Calculated properties

compound, symmetry, method, formation energy [eV/atom], measured
CeSn3, "Pm-3m, #221", r²SCAN, -0.54, "formation enthalpy -234 kJ/mol (give or take 0.021, by direct calorimetry)"